{"compound": "Ca3La7Ce3N13", "space_group": "Cm", "method": "r²SCAN", "lattice thermal conductivity along the most conductive direction at 300 K (BTE, r2SCAN) [W/mK]": 2.59}
{"compound": "Mg3Sb2", "space_group": "No. 142", "system": "temperature: 300", "method": "r²SCAN", "lattice thermal conductivity along the most conductive direction at 300 K (BTE, r2SCAN) [W/mK]": 2.90, "direction-averaged phonon thermal conductivity of the isotopically pure crystal at 300 K from the Boltzmann transport equation with r2SCAN [W/mK]": 2.77, "4-phonon to total scattering rate ratio for heat-carrying modes (phonon BTE, r2SCAN, 300 K) [%]": 7.5, "phonon mean free path at 50% cumulative lattice thermal conductivity at 300 K (BTE, r2SCAN) [nm]": 209.9, "aa component of the lattice thermal conductivity tensor at 300 K (BTE with r2SCAN force constants) [W/mK]": 2.90, "component of the lattice thermal conductivity tensor along b at 300 K (DFT-r2SCAN, BTE) [W/mK]": 2.90, "experiment": "Mg3Sb2 (P-3m1): thermal conductivity 1.55 W/(m K) (single crystal, in the basal plane, steady state below 300 K)"}
{"compound": "Be2SiO4", "space_group": "No. 31", "system": "temperature: 300", "method": "r²SCAN", "lattice thermal conductivity along the most conductive direction at 300 K (BTE, r2SCAN) [W/mK]": 86.14, "direction-averaged phonon thermal conductivity of the isotopically pure crystal at 300 K from the Boltzmann transport equation with r2SCAN [W/mK]": 71.16, "4-phonon to total scattering rate ratio for heat-carrying modes (phonon BTE, r2SCAN, 300 K) [%]": 1.9, "phonon mean free path at 50% cumulative lattice thermal conductivity at 300 K (BTE, r2SCAN) [nm]": 139.7, "aa component of the lattice thermal conductivity tensor at 300 K (BTE with r2SCAN force constants) [W/mK]": 56.69, "component of the lattice thermal conductivity tensor along b at 300 K (DFT-r2SCAN, BTE) [W/mK]": 68.53}
{"compound": "ordered Sn0.875Ge0.125O2", "space_group": "No. 71", "method": "r²SCAN", "lattice thermal conductivity along the most conductive direction at 300 K (BTE, r2SCAN) [W/mK]": 28.89}